CaTaN2 (space group R-3m) was studied in DFT (PBEsol), where its V/N equals 12 Å³ per atom.
In the lab, BaZn(CO3)F2 (P63/m) shows a volume of 12.56 Å³/atom (diffraction). Within r2SCAN meta-GGA, BaZn(CO3)F2 (space group P63/m) is found to have a V/N of 13 Å³ per atom.
Within r2SCAN meta-GGA, KFeAlH$_{6}$ (space group P312) is found to have a V/N of 10 Å³ per atom.
Ga3AlN4 (space group Pmn21) was studied in r2SCAN meta-GGA, where its V/N equals 11 Å³ per atom.
Within r2SCAN meta-GGA, Li$_{2}$YS$_{3}$ (space group P$\bar{1}$) is found to have a V/N of 20 Å³ per atom.
Nb$_{6}$Fe$_{7}$ (space group R$\bar{3}$m) was studied in DFT (PBEsol), where its V/N equals 13 Å³ per atom.
Within r2SCAN meta-GGA, YCu$_{4}$Al$_{2}$ (space group Cmmm) is found to have a V/N of 16 Å³ per atom.
CrVS$_{3}$ (space group P2$_{1}$/m) was studied in r2SCAN meta-GGA, where its V/N equals 17 Å³ per atom.